First-principles data

## PdTe5 in C2/m, +2% biaxial strain in the (001) plane
v2-sregTM results
density of states within about 0.2 eV of the Fermi energy: 0.138 states/eV per atom

## chrysene (C18H12), at 1.5 GPa
DFT-LDA results
directionally averaged hole effective mass (harmonic mean): 1.705 m0

## FeSn2 in Fddd
PET-OMat-S (machine-learned potential) results
average volume per atom: 19.3 Å3/atom
experiment: FeSn2 (I4/mcm): volume 18.92 Å³/atom (295 K, diffraction)

## Zr3RhFe2Al3 in P-62m
r²SCAN results
average volume per atom: 16.1 Å3/atom

## ScIr2Co in P4/mmm
RPA@PBEsol results
remark: doubtful: it includes the strain energy of another functional's geometry
enthalpy of formation: -0.44 eV per atom

## Ca3Ga2O6 in I4/mmm, -1% uniaxial strain along [100]
TASK results
median energy of optical excitations: 10.69 eV

## InB4P3Sb2 in R3m
r2SCAN+rVV10 results
calculated band-gap energy: 0.00 eV

## Ga4AlP2As3 in Imm2, +2.4% biaxial strain in the (010) plane, other dimensions held
r²SCAN results
electron band mass: 0.08 m0

## CsGeSbI6 in P312
r²SCAN results
second-order elastic constant C33: 9.85 GPa
second-order elastic constant C44: 4.01 GPa
ν_VRH: 0.331
aggregate compressional wave velocity V_P: 1.938 km/s
transverse sound velocity v_t of the polycrystalline aggregate: 0.974 km/s
θ_D^el: 87.89 K

## Ba4Pt2AuZn in P-6m2
GGA-PBEsol results
average volume per atom: 37.3 Å3/atom

## NiPtO4 in P-3m1, -1% uniaxial strain along [0001]
HSE results
electron band mass: 1.11 m0

## Ca3Cu2O5 in Immm
SevenNet-l3i5 (machine-learned potential) results
G_VRH: 58.45 GPa
Hill-averaged Young's modulus: 149.0 GPa
ν_VRH: 0.275
aggregate compressional wave velocity V_P: 6.579 km/s
transverse sound velocity v_t of the polycrystalline aggregate: 3.667 km/s
θ_D^el: 523.7 K

## CaSn2Bi2 in P63/mmc
MACE-MPA-0 (machine-learned potential) results
remark: doubtful: the cell is unstable against strain in DFT
second-order elastic constant C11: 33.26 GPa
second-order elastic constant C12: 21.07 GPa
second-order elastic constant C13: 26.14 GPa
second-order elastic constant C33: 44.42 GPa
second-order elastic constant C44: -1.21 GPa

## MgGeP2 in I-42d
HSE results
calculated minimum direct band gap: 2.125 eV
median energy of optical excitations: 5.130 eV
experiment: MgGeP2 (sphalerite, F-43m): band gap 2.0 eV

## LuRu2GeSi in I4mm
vdW-DF-cx results
remark: doubtful: it includes the strain energy of another functional's geometry
enthalpy of formation: -0.68 eV per atom

## Sc2CrNi9 in P4/mmm
WC results
calculated band-gap energy: 0.00 eV

## In3Al2Sb3As2 in Cm
GGA-PBEsol results
strong-absorption onset (α = 10 μm⁻¹): 1.562 eV
reflectance R at λ = 589 nm: 42.67 %
589 nm refractive index: 4.199
extinction coefficient κ (λ = 589 nm): 1.505
193 nm refractive index: 0.793
extinction coefficient κ (λ = 193 nm): 2.152

## TiSn2S2Te2Se2 in C2/m, -3% biaxial strain in the (100) plane
rev-vdW-DF2 results
remark: doubtful
energy relative to the unstrained structure: 9.978 meV atom⁻¹

## MgPd4Zn2Ga in Cmmm, at 4 GPa
r²SCAN results
average volume per atom: 14.1 Å3/atom

## WC-type ZrTe
r²SCAN results
a-axis lattice constant: 3.807 angstrom
lattice constant c: 3.869 angstrom
density ρ: 7.485 g cm⁻³
avg. NN distance r_NN: 2.928 angstrom
shortest interatomic distance involving Zr: 2.928 angstrom
experiment: a = 3.764, c = 3.86 Å (295 K, powder X-ray diffraction)

## LaY2B6 in R-3m
HSE results
density of states within about 0.2 eV of the Fermi energy: 0.312 states/eV per atom

## Ag5Au2 in I4/mmm, -1% biaxial strain in the (100) plane
HSE results
energy relative to the unstrained structure: 2.170 meV atom⁻¹
mean in-plane normal stress in the tension-positive convention: -1.989 GPa

## Cs2CAs2 in I4/mmm
WC results
remark: without LO-TO splitting
ω_max(Γ): 1091 cm⁻¹

## Au5Zn in P-62m
PET-OMat-S (machine-learned potential) results
average volume per atom: 17.5 Å3/atom